When neutral V(Ti) (next to 4 Cu, 2 Mo and 8 Ti) in Cu2MoTi5 [I4/mmm] (32 atoms per supercell, pure elements as reference) is calculated with BEEF-vdW (remark: doubtful: it includes the strain energy of another functional's geometry), the formation energy is 1.8 eV.

When neutral As(i) in Al3As2Ga3Sb4 [Pmm2] (supercell of 24 atoms) is calculated with r2SCAN, the largest shift of a host atom is 1.313 Å.

When the (100) surface of NiAl2 [C2/m] (6.4 Å film) is calculated with r2SCAN (remark: doubtful), the density of states within about 0.2 eV of the Fermi level is 0.465 states/eV per atom.

When neutral V(Se) (site 3 of 3) in Ga4SSe3 [P-6m2] (supercell of 48 atoms) is calculated with r2SCAN+D3(BJ), the mean outward shift of the defect site's first shell of neighbours is -0.350 Å and the largest shift of a host atom is 0.352 Å.

As measured, Ti2Ga (P63/mmc) has a formation enthalpy of -117 kJ/mol (powder, 298 K, direct synthesis calorimetry). When Ti2Ga [Cmcm] is calculated with r2SCAN, the formation energy is -0.4 eV per atom.

We ran HSE12 on ClH2LuO2 (010) [P2_1/m] (5.2 Å thick film) and found that its theoretical band gap is 6.3 eV.

We ran HSE12s on IrNb8 (110) [I4/mmm] (20.5 Å thick film) (remark: doubtful: it includes the strain energy of another functional's geometry) and found that its surface energy is 2.7 J/m².

When Sn2SSe3 [Cm] is calculated with PET-OMAD-S (machine-learned potential) (remark: doubtful: it includes the strain energy of another functional's geometry), the formation energy is -0.4 eV per atom.